As measured, BiB3O6 (C2) has a band gap of 4.55 eV (single crystal). Within GGA-PBE, α-BiB3O6 (C2) is found to have a calculated maximum gap around the Fermi energy of 3.967 eV and a calculated electronic gap between occupied and empty levels of 3.967 eV.
Within optB88-vdW, FePTe3 (C2/m, no. 12) (remark: doubtful: it includes the strain energy of another functional's geometry) is found to have a formation enthalpy of 0.12 eV/atom.
Within vdW-DF-cx, the (10-10) face of 2H-AlP (13.5 Å slab) is found to have a conduction band minimum below the vacuum level of 4.05 eV.
A nanosheet of Sb2Se3 (Pnma, no. 62) (2 monolayers) was studied in PBE+D3 (remark: doubtful), where its m_e* equals 0.19 m_e.
Within revPBE, Na4MnNiCl8 (P2/m, no. 10) is found to have a largest single-site spin moment (m_max) of 4.383 μ_B.
The (100) surface of Sr2ZrTiO6 (I4/m) (11.2 Å film) was studied in B3LYP, where its valence band maximum below the vacuum level equals 7.22 eV.
The (110) face of ordered Si0.5Sn0.5 (F-43m, no. 216) (hydrogen-terminated film, 10.7 Å thick) was studied in GGA-PBE, where its conduction band minimum below the vacuum level equals 3.61 eV.
Within LDA, the (10-10) face of CaGa2 (P63/mmc, no. 194) (3.8 Å slab) is found to have a vacuum work function of 3.18 eV.
The (100) surface of GaAl3 (P21/m) (6.6 Å film) was studied in PBEsol+D3(BJ), where its D(E) averaged from about 0.2 eV below to about 0.2 eV above E_F equals 0.415 states/eV per atom.
Te substituting for Br in Li4Cl3Br (Cmmm) (1 in 4) was studied in LDA, where its substitutional energy equals 4.17 eV.
Within HSE, Cu2WS2Se2 (Cmm2, no. 35) is found to have a calculated electronic band gap of 1.67 eV.
A (001) thin film of Mg2Ag (thickness ≈ 10 Å) was studied in GGA-PBEsol, where its vacuum work function equals 3.43 eV.
The (11-20) face of TaWC (P3m1, no. 156) (9.2 Å slab) was studied in GGA-PBEsol, where its mean nearest-neighbour distance equals 2.101 Å, its film thickness (nucleus to nucleus) equals 7.728 Å and its minimum nearest-neighbour distance equals 2.036 Å.
HfMoN2 (P-6m2, no. 187) was studied in r²SCAN (remark: without LO-TO splitting), where its ω_max(Γ) equals 491 cm⁻¹.
A neutral oxygen self-interstitial in ordered Mo0.5W0.5O3 (P4mm, no. 99) (32 atoms/cell) was studied in GGA-PBE, where its M_tot per cell equals 2 μ_B.
Within RPBE, the (11-20) face of ordered In0.5Ga0.5N (P3m1, no. 156) (8.4 Å slab) is found to have a valence band maximum below the vacuum level of 5.07 eV.